Calculated properties

When α-cristobalite SiO<sub>2</sub> [P4<sub>1</sub>2<sub>1</sub>2, no. 92] (+2% biaxial strain in the (100) plane, other dimensions held) is calculated with HSE06@PBE, the theoretical E<sub>g</sub>^dir is 7.346 eV. When unstrained SiO2 (P42/mnm) is measured, the optical gap is 8.75 eV (single crystal, 290 K, optical absorption threshold).

We ran LDA (VWN) on LiInO<sub>2</sub> [R-3m, no. 166] and found that its electron effective mass m* is 0.33 m_e.

When Zr<sub>4</sub>CdAlC<sub>2</sub> [P-6m2, no. 187] is calculated with GGA-PBEsol, the D(E) averaged from about 0.2 eV below to about 0.2 eV above E<sub>F</sub> is 0.591 states/eV per atom.

We ran r²SCAN on Ca4ZrCr3O12 [Cmmm] and found that its largest atomic spin magnetic moment is 2.060 μ_B.

We ran PET-OMat-S (machine-learned potential) on CSiO4 [I41md] (+1.2% uniaxial strain along [110]) and found that its strain energy per atom is 0.431 meV/atom and its σ (uniaxial, tension positive) is 1.177 GPa.

When PbGeO<sub>4</sub> [Cmmm, no. 65] is calculated with GGA-PBE, the crystallographic density D<sub>x</sub> is 7.919 g/cc, the mean NN distance is 1.963 angstrom, the unit-cell parameter a is 6.676 angstrom, the b-axis length is 6.823 angstrom, the unit-cell edge length c is 3.166 angstrom and the avg. NN distance at the Pb site (6 neighbors) is 2.169 angstrom.

We ran GGA-PBE on W<sub>3</sub>GeSi<sub>5</sub> [Imm2, no. 44] and found that its longest Ge bond length in the first coordination shell is 2.690 angstrom.

When a sheet of GeBiInTe<sub>4</sub> (-1% biaxial strain in its plane) is calculated with SevenNet-l3i5 (machine-learned potential), the strain energy per atom is 1.185 meV/atom and the average in-plane stress σ<sub>2D</sub> (+ tensile, − compressive) is -0.830 N/m.

When ordered Si<sub>0.0625</sub>Ge<sub>0.9375</sub> [P3m1, no. 156] (+2% biaxial strain in the (0001) plane) is calculated with Tersoff (force field), the atomic volume is 23.2 Å³ per atom.

When a sheet of BiBr3 is calculated with GGA-PBE, the mean NN distance is 2.906 angstrom, the thickness t measured between outermost atomic centres is 3.364 angstrom, the unit-cell parameter a is 7.387 angstrom and the avg. NN distance at the Br site (2 neighbors) is 2.906 angstrom.

We ran AM05 on LiTl [Fd-3m, no. 227] (on the lattice of LiCd) and found that its D(E) averaged from about 0.2 eV below to about 0.2 eV above E<sub>F</sub> is 0.208 states/eV per atom, its C<sub>11</sub> is 66.10 GPa, its C<sub>12</sub> is 74.30 GPa and its C<sub>44</sub> is 27.00 GPa.

When ordered Ga<sub>1.5</sub>Al<sub>0.5</sub>O<sub>3</sub> [R3, no. 146] (+3% biaxial strain in the (0001) plane) is calculated with GGA-PBE, the hole eff. mass (directional harmonic avg.) is 1.706 m_e, the strain energy per atom is 23.13 meV/atom and the mean biaxial stress (tension positive) is 12.47 GPa.

We ran GGA-PBEsol on Sn3Si5 [P-43m] and found that its theoretical E<sub>g</sub>^dir is 0.528 eV.

We ran rev-vdW-DF2 on PbZnO<sub>2</sub> [P4/nmm, no. 129] and found that its electron effective mass m* is 0.25 m_e.

We ran PET-OMat-S+D3(BJ) (machine-learned potential) on Hf2ZrS6 [C2/m] and found that its atomic volume is 21.6 Å³ per atom.

When cubic Laves phase Au<sub>2</sub>Bi is calculated with r²SCAN, the D(E) averaged from about 0.2 eV below to about 0.2 eV above E<sub>F</sub> is 0.234 states/eV per atom, the G<sub>Hill</sub> is 21.55 GPa, the VRH-averaged elastic modulus E is 60.73 GPa, the C<sub>11</sub> is 136.2 GPa, the C<sub>12</sub> is 98.59 GPa and the C<sub>44</sub> is 23.62 GPa.

When ordered In<sub>0.75</sub>Ga<sub>0.25</sub>Se<sub>0.75</sub>S<sub>0.25</sub> [P3m1, no. 156] (+4.5% shear strain between [1-100] and [0001]) is calculated with HSE, the theoretical bandgap energy is 1.32 eV.

We ran GGA-PBE on ordered Ge<sub>0.25</sub>Si<sub>0.75</sub> [R3m, no. 160] (-2% biaxial strain in the (0001) plane) and found that its strain energy per atom is 10.90 meV/atom and its mean biaxial stress (tension positive) is -4.256 GPa.

We ran PET-MAD-S 1.6 (machine-learned potential) on Nb4CN3 [Pmm2] and found that its enthalpy of formation is -1.18 eV/atom.

When cubic perovskite CsCaCl3 [Pm-3m] (+3% biaxial strain in the (110) plane) is calculated with r2SCAN+rVV10, the theoretical E<sub>g</sub>^dir is 6.066 eV.

When Ti<sub>4</sub>CoNiCu<sub>2</sub> [P4mm, no. 99] (+1.2% biaxial strain in the (110) plane) is calculated with GGA-PBE, the unit-cell parameter a is 3.086 angstrom, the unit-cell edge length c is 11.93 angstrom, the crystallographic density D<sub>x</sub> is 6.376 g/cc, the mean NN distance is 2.547 angstrom, the shortest Ni–neighbor distance in the first coordination shell is 2.518 angstrom and the longest Ni bond length in the first coordination shell is 3.086 angstrom.

We ran WC on Ca2ZrSnO6 [Pmm2] (remark: doubtful) and found that its hole eff. mass (directional harmonic avg.) is 1.633 m_e.

When ZrGeO<sub>4</sub> [Cmmm, no. 65] is calculated with GGA-PBEsol (remark: without LO-TO splitting), the highest Γ-point phonon frequency is 781 cm⁻¹. Measurements on ZrGeO4 (I41/a) find a highest zone-centre phonon of 802 cm⁻¹ (powder, Raman spectroscopy).

We ran GGA-PBEsol on ordered Ta<sub>0.5</sub>Nb<sub>0.5</sub>HfSi<sub>2</sub> [Pmmm, no. 47] and found that its enthalpy of formation is -0.43 eV/atom.

When Nb [Fm-3m, no. 225] is calculated with GFN1-xTB (tight binding), the atomic volume is 19.2 Å³ per atom. Experiment gives Nb (Im-3m) a volume of 17.98 Å³/atom (diffraction).

When MnRuAs [P-62m, no. 189] (-3% biaxial strain in the (0001) plane, other dimensions held) is calculated with MACE-MPA-0 (machine-learned potential), the strain energy per atom is 31.25 meV/atom and the mean biaxial stress (tension positive) is -12.02 GPa.

When aktashite (Cu<sub>6</sub>Hg<sub>3</sub>As<sub>4</sub>S<sub>12</sub>) (+0.5% uniaxial strain along [0001]) is calculated with revPBE+D3(BJ), the theoretical E<sub>g</sub>^dir is 0.467 eV.

We ran DFT-LDA on Fe<sub>2</sub>Co<sub>3</sub>Ni<sub>3</sub> [P-4m2, no. 115] (+1% biaxial strain in the (001) plane, other dimensions held) and found that its theoretical bandgap energy is 0.00 eV.

We ran r²SCAN on InAl<sub>2</sub>AsBi<sub>2</sub> [Cm, no. 8] and found that its enthalpy of formation is -0.17 eV/atom.

We ran GGA-PBE on TiTaNbN<sub>3</sub> [Imm2, no. 44] and found that its theoretical bandgap energy is 0.00 eV.

When a sheet of C (-0.5% uniaxial strain in its plane, at right angles to a shortest lattice vector) is calculated with GGA-PBE, the lowest zone-center optical phonon frequency (negative if imaginary) is 874.4 cm⁻¹.

When Mo2S3Te [Imm2] is calculated with PBE+D3(BJ), the crystallographic density D<sub>x</sub> is 6.003 g/cc, the mean NN distance is 2.450 angstrom, the unit-cell parameter a is 3.229 angstrom, the b-axis length is 25.65 angstrom, the unit-cell edge length c is 5.553 angstrom and the avg. NN distance at the Mo site (6 neighbors) is 2.481 angstrom.